At the LDA level, Lu1 Y1 [P-6m2, #187] shows a density of 7.771 g/cm³, a mean distance to the nearest neighbour of 3.355 Å, a lattice constant a of 3.481 Å, a lattice constant c of 5.372 Å and a mean distance from the Lu site to its 12 nearest neighbours of 3.418 Å.

Experiment gives In1 Sc2 (P63/mmc) a = 5.05, c = 6.3 Å (powder). At the r2SCAN level, In1 Sc2 [P63/mmc, #194] shows a density of 4.905 g/cm³, a mean distance to the nearest neighbour of 2.990 Å, a lattice constant a of 5.044 Å, a lattice constant c of 6.292 Å and a mean distance from the In site to its 11 nearest neighbours of 3.172 Å.

At the PBE level, Au3 H6 Li2 [C2/m, #12] shows a density of 7.364 g/cm³, a mean distance to the nearest neighbour of 1.752 Å, a lattice constant a of 5.400 Å, a lattice constant b of 5.123 Å, a lattice constant c of 10.31 Å and a β of the conventional cell of 105.0 °.

At the PBE+D3(BJ) level, Cd1 Pt1 Sb3 [I4mm, #107] shows a density of 9.789 g/cm³, a mean distance to the nearest neighbour of 2.866 Å, a lattice constant a of 3.720 Å, a lattice constant c of 16.50 Å and a mean distance from the Cd site to its 9 nearest neighbours of 2.976 Å.